Calculated properties

- SnSi<sub>2</sub>O<sub>6</sub> (space group C2, no. 5), +1.6% equibiaxial strain in (001): PBE0@PBE theoretical smallest direct gap 6.191 eV
- GeSi<sub>15</sub> (space group Amm2, no. 38), +1.5% equibiaxial strain in (010): GFN1-xTB (tight binding) atomic volume 22.6 Å^3/atom
- Ir<sub>3</sub>PtGe<sub>2</sub>Si<sub>2</sub> (space group Amm2, no. 38): PBE heat of formation -0.32 eV atom⁻¹
- ReCrO<sub>6</sub> (space group P4/mbm, no. 127), in the unit cell of CrMoO<sub>6</sub>: r2SCAN+rVV10 DOS near E<sub>F</sub> (about ±0.4 eV) 0.286 states/eV per atom
- Zr<sub>3</sub>HfSe<sub>8</sub> (space group P-4m2, no. 115): PW91 theoretical band gap E<sub>g</sub> 0.38 eV
- NiCo<sub>5</sub>Ru (space group Cm, no. 8), under uniaxial strain of +2.4% in the [010] direction: vdW-DF-cx magnetic moment per atom 1.17 μB/atom
- GeZn<sub>2</sub>PSb (space group P4mm, no. 99), under 3 GPa pressure: PBE DOS near E<sub>F</sub> (about ±0.2 eV) 0.337 states/eV per atom
- face-centered cubic iridium: PBE bulk modulus B<sub>0</sub> 351 GPa; vs observed: bulk modulus = 370.37 GPa (cubic, 298 K)
- AlSc<sub>2</sub>InN<sub>4</sub> (space group P-4m2, no. 115): PBEsol theoretical smallest direct gap 1.766 eV
- LaMg<sub>2</sub>Te<sub>3</sub>F (space group P-6m2, no. 187), +2.4% equibiaxial strain in (0001): PBEsol atomic volume 25.5 Å^3/atom
- InAlAsBi (space group Pmm2, no. 25): PBE Voigt–Reuss–Hill shear modulus 22.03 GPa, Hill Young's modulus E<sub>H</sub> 56.51 GPa, ν<sub>VRH</sub> 0.283, polycrystalline P-wave velocity 3.579 km s⁻¹, v<sub>t</sub> (polycrystal) 1.969 km s⁻¹, Debye temperature from elastic constants 207.8 K
- CdInAlO4 (space group R3m), +1.5% biaxial strain in the (0001) plane: PBE+D3(BJ) electron band mass 0.22 m_e
- Zn<sub>3</sub>CdS<sub>4</sub> (space group Pm, no. 6): PBEsol lowest zone-center optical phonon frequency (negative if imaginary) 47.61 cm⁻¹, average high-frequency dielectric constant 6.089, long-wavelength index of refraction (isotropic average) 2.468
- rocksalt tin selenide (space group Fm-3m, no. 225), -1.2% equibiaxial strain in (110): PBE atomic volume 27.4 Å^3/atom; vs observed: unstrained SnSe (Fm-3m): volume = 27.27 Å³/atom (diffraction)
- ε-iron monosilicide, under uniaxial strain of -1% in the [001] direction: PBE lowest zone-center optical phonon frequency (negative if imaginary) 208.1 cm⁻¹
- Al<sub>4</sub>ScInN<sub>6</sub> (space group Cm, no. 8): PBEsol heat of formation -1.25 eV atom⁻¹
- PtMoSe<sub>4</sub> (space group C2/m, no. 12): rev-vdW-DF2 atomic volume 21.1 Å^3/atom
- hafnium silicate (space group Pmmm, no. 47), under 5 GPa pressure: r2SCAN theoretical smallest direct gap 2.546 eV
- marcasite-type FeP2 (space group Pnnm), +4.5% biaxial strain in the (001) plane, other dimensions held: MACE-MPA-0 (machine-learned potential) (remark: without LO-TO splitting) ω<sub>max</sub>(Γ) 354 cm⁻¹
- Ni<sub>5</sub>Pt<sub>4</sub>Fe<sub>2</sub>Mn (space group P4mm, no. 99), under uniaxial strain of +3% in the [001] direction: PBEsol DOS near E<sub>F</sub> (about ±0.4 eV) 0.893 states/eV per atom, DOS spin polarization near E<sub>F</sub> -34.22 %, maximum site-projected spin moment 3.459 μB, energy relative to the unstrained structure 5.944 meV per atom, axial stress under uniaxial loading (tensile positive) 5.253 GPa
- NiPtGeSi (space group Pm, no. 6), -2% equibiaxial strain in (100): PBEsol DOS near E<sub>F</sub> (about ±0.2 eV) 0.244 states/eV per atom, half-trace of the in-plane stress tensor (compression negative) -5.165 GPa
- hexagonal RbMgF3 (space group P63/mmc), +1.2% biaxial strain in the (0001) plane: PBEsol energy relative to the unstrained structure 0.996 meV per atom, half-trace of the in-plane stress tensor (compression negative) 1.414 GPa
- L12 MnNi<sub>3</sub>: MACE-MPA-0 (machine-learned potential) atomic volume 11.4 Å^3/atom; vs observed: volume = 11.60 Å³/atom (diffraction)
- Co3PtSi4 (space group R3), at 4 GPa: PBEsol atomic volume 11.3 Å^3/atom
- Cd<sub>3</sub>SiO (space group Pm-3m, no. 221): PBE (remark: without LO-TO splitting) ω<sub>max</sub>(Γ) 315 cm⁻¹
- cubic cesium lead fluoride, +2% (001) biaxial strain, out-of-plane dimension fixed: PBE energy relative to the unstrained structure 4.550 meV per atom, half-trace of the in-plane stress tensor (compression negative) 1.738 GPa
- ZrHf<sub>2</sub>SiO<sub>8</sub> (space group Amm2, no. 38), in the unit cell of Hf<sub>2</sub>ZrTiO<sub>8</sub>: PBEsol direction-averaged hole mass m<sub>h</sub> (harmonic mean) 2.635 m_e
- hexagonal diamond silicon (space group P6<sub>3</sub>/mmc, no. 194): PBEsol bulk modulus B<sub>0</sub> 94 GPa; vs observed: Si (Fd-3m): bulk modulus = 98.8 GPa (300 K)
- CoAsP (space group P2<sub>1</sub>, no. 4): PBEsol theoretical band gap E<sub>g</sub> 0.39 eV
- GeSi<sub>2</sub>O<sub>6</sub> (space group C2, no. 5), +3% shear, axes [010] and [100]: PET-OMat-S (machine-learned potential) lowest zone-center optical phonon frequency (negative if imaginary) 120.6 cm⁻¹
- rhombohedral bismuth: PBEsol lowest zone-center optical phonon frequency (negative if imaginary) 65.89 cm⁻¹
- Sn<sub>2</sub>InCuP<sub>4</sub> (space group I-4, no. 82), +3.6% shear, axes [100] and [001]: PBEsol average nearest-neighbour interatomic distance 2.368 Å, min. Cu–1NN distance 2.269 Å, first-shell Cu bond distance (max.) 2.281 Å